First-principles data

Within SevenNet-0 (machine-learned potential), SrRhCl6 in R-3m (remark: without LO-TO splitting) is found to have a top optical phonon of 308 cm-1.

Mn$_3$Pt$_2$PdNi$_6$ in Pmm2 was studied in PBEsol, where its density equals 11.62 g/cm³, its mean distance to the nearest neighbour equals 2.532 Å, its lattice constant a equals 3.625 Å, its lattice constant b equals 3.666 Å, its lattice constant c equals 10.90 Å and its mean distance from the Mn site to its 12 nearest neighbours equals 2.576 Å.

In$_3$Ga$_4$P$_6$As in R3m (+3% biaxial strain in the (0001) plane, other dimensions held) was studied in r2SCAN, where its theoretical band gap equals 0.75 eV.

PbMoF$_6$ in R$\bar{3}$m was studied in r2SCAN, where its volume equals 13.8 Å³/atom.

Within PBEsol, TaAsP in P2/c (-1.6% uniaxial strain along [010]) is found to have a theoretical band gap of 0.00 eV.

Within HSE06, Ta$_2$V$_2$CrRh in Cm (remark: doubtful: it includes the strain energy of another functional's geometry) is found to have an energy relative to the Amm2 order of 18.51 meV/atom.

Mo$_2$Zr$_2$S$_5$Te$_3$ in P3m1 (on the lattice of Mo2W2S5Te3) was studied in SOGGA, where its net moment equals 0.03 μB/atom.

Within r2SCAN+SOC, InSb in Pmna (remark: doubtful: it includes the strain energy of another functional's geometry) is found to have an energy of formation of 0.09 eV/atom. In experiments on InSb (F-43m), the formation enthalpy is -7.44 kcal/mol (298 K).

KTcCl$_6$ in R$\bar{3}$m was studied in PBEsol, where its energy of formation equals -0.96 eV/atom.

Within PET-OMat-S (machine-learned potential), 15R-ZnS is found to have a volume of 20.2 Å³/atom. In the lab, it shows a volume of 19.85 Å³/atom (15-layer polytype, diffraction).

Within HSE06, In$_2$Ga$_2$NSb$_3$ in R$\bar{3}$m is found to have a volume of 21.6 Å³/atom.

Within PBEsol, Ta$_5$Nb$_3$ in P4/mmm (-0.75% biaxial strain in the (001) plane) is found to have a volume of 17.5 Å³/atom.